Formula, Symmetry, Case, Method, Cell volume per atom [Å³ per atom], observed
Sr2AgBi, P4/mmm, P4/mmm order with 33% unlike pairs, r2SCAN, 33, -
Ru2Al3, I4/mmm, -, r2SCAN, 14, -
Mg6Pd8SbAs, P2/m, -, PET-OMAD-S (machine-learned potential), 16, -
Mo4Cu3, Fmmm, +2.4% uniaxial strain along [001], PBEsol, 14, -
yttrium monosilicate (Y2SiO5), Pnma, -, PBEsol, 15, Y2SiO5 (C2/c): volume 13.32 Å³/atom (diffraction)
CsTcBr6, R-3m, -, PET-MAD-S 1.6 (machine-learned potential), 35, -
Ti3NbSi2, Cmcm, -, r2SCAN, 16, -
TiSe2, R-3m, at 4 GPa, rev-vdW-DF2, 22, TiSe2 (P-3m1) at ambient pressure: volume 21.60 Å³/atom (diffraction)
CHCl3, P63, at 8 GPa, rVV10, 15, -
In4ZrTe4, P-1, +2% uniaxial strain along [001], r2SCAN, 33, -
La2InO2, I4/mmm, +1.6% biaxial strain in the (001) plane, HSE06, 25, -
BaPtN, P42/mmc, -, LAK, 22, -